Simulation summary

According to optB88-vdW, La3Ni (space group Pnma) has a formation energy from the elements of -0.2 eV atom⁻¹. As measured, it has a formation enthalpy of -52.1 kJ/mol.
At the r²SCAN+rVV10 level, BiNaCs₂Cl₆ (space group No. 225) shows a formation energy from the elements of -1.9 eV atom⁻¹.
At the AM05 level, chalcopyrite GaLiTe₂ (space group No. 122) shows a formation energy from the elements of -0.6 eV atom⁻¹.
According to RPBE, V₆BaO₁₁ (space group No. 194) has a formation energy from the elements of -2.3 eV atom⁻¹.
At the rev-vdW-DF2 level, AlB2-type TaB₂ (space group No. 191) shows a formation energy from the elements of -0.7 eV atom⁻¹. Measurements on TaB2 (P6/mmm) find a formation enthalpy of -209.2 kJ/mol (hexagonal, 298 K).
According to MS2, rhombohedral TiF3 (space group R-3c) has a formation energy from the elements of -3.4 eV atom⁻¹. In experiments on it, the formation enthalpy is -1436.2 kJ/mol, or -3.7213 eV/atom (298 K).
According to GGA-PBEsol, InMnNi₂ (space group No. 225) has a formation energy from the elements of -0.1 eV atom⁻¹. In experiments on InMnNi2 (Fm-3m), the formation enthalpy is -97.99 kJ/mol (298 K, direct reaction calorimetry).
According to HSE, orthorhombic SrH₂ has a formation energy from the elements of -0.6 eV atom⁻¹. When it is measured, the formation enthalpy is -182.4 kJ/mol, or -0.6301 eV/atom (298 K).
At the PBE+D3 level, Sr3Ga3TaSi2O14 (space group P321) shows a formation energy from the elements of -2.7 eV atom⁻¹.
At the rVV10 level, Heusler Rh2MnSn (space group Fm-3m) shows a formation energy from the elements of -0.4 eV atom⁻¹.
At the GGA-PBEsol level, CdTl₄I₆ (space group No. 128) shows a formation energy from the elements of -0.6 eV atom⁻¹.
According to rVV10, cubic Lu₂O₃ has a formation energy from the elements of -3.7 eV atom⁻¹. In experiments on it, the formation enthalpy is -452.8 kcal/mol, or -3.927 eV/atom (298 K, combustion calorimetry).